Computed values

With LDA, we obtain for Sc₂GeTe₄ (#166) a ΔE_f of -0.3 eV per atom.

With OFR2, we obtain for V₄ZnAlC₂ (#187) (lattice fixed to that of V₄AuAlC₂) a computed energy gap of 0.0 eV.

With LAK, we obtain for InAl5 (P4/mmm) a mean density of states in a window of roughly ±0.2 eV centred on E_F of 0.390 states/eV per atom.

Calculations on Hf₆Al₃CN₂ (#12) with HSE (remark: doubtful) yield a mixing energy relative to Hf₂AlN and Hf₂AlC in the R-3m structure of -23.86 meV atom⁻¹.

With SevenNet-l3i5 (machine-learned potential), we obtain for Ba₃AlO₄F (#140) a ΔE_f of -3.0 eV per atom.

With GGA-PBEsol, we obtain for Gd₃ScO (#221) (at 6 GPa) (remark: not the ground state) a magnetic moment of 4.3 μB per atom.

Calculations on ordered Ca₀.₂₅Sr₀.₇₅S (#123) with SevenNet-l3i5 (machine-learned potential) yield an atomic volume of 27 Å3/atom.

With r²SCAN, we obtain for Ti₄PAsBiSb (#10) an average Ti-site bond length (6 nearest neighbors) of 2.697 Å.

Calculations on HfNb₂Mn₃ (#123) with MS-PBEl yield a ΔE_f of -0.2 eV per atom.

With r2SCAN50, we obtain for CsAlSeS (#40) (+1% [001] uniaxial strain, lateral dimensions fixed) a computed direct gap E_g,dir of 6.403 eV, an elastic strain energy of 0.179 meV atom⁻¹ and a stress along the uniaxial loading direction (positive for tension) of 0.162 GPa.

Calculations on ordered Ga₀.₂₅Al₀.₇₅N (#160) ((0001)-plane biaxial strain: +2%) with GGA-PBEsol yield an atomic volume of 11 Å3/atom.

With HISS+SOC, we obtain for ZrAu₂Ga (#225) a mean density of states in a window of roughly ±0.2 eV centred on E_F of 0.261 states/eV per atom.

Calculations on Sr₄CdSnP₂As₂ (#6) with optB88-vdW (remark: doubtful: it includes the strain energy of another functional's geometry) yield a ΔE_f of -0.9 eV per atom.

Calculations on lithium peroxide (LiO) (#136) with HSE (remark: without LO-TO splitting) yield a highest phonon wavenumber at q = 0 (without LO–TO splitting) of 941 cm-1. In the lab, LiO (P63/mmc) shows a highest zone-centre phonon of 788 cm⁻¹ (powder, Raman).

Calculations on ordered Sc₀.₄Ga₀.₄In₀.₂N (#71) with PBE0 yield an elastic Debye temperature θ_D of 682.6 K.

Calculations on AuAl (#198) (lattice fixed to that of PtAl) with optB88-vdW yield a mean density of states in a window of roughly ±0.2 eV centred on E_F of 0.182 states/eV per atom.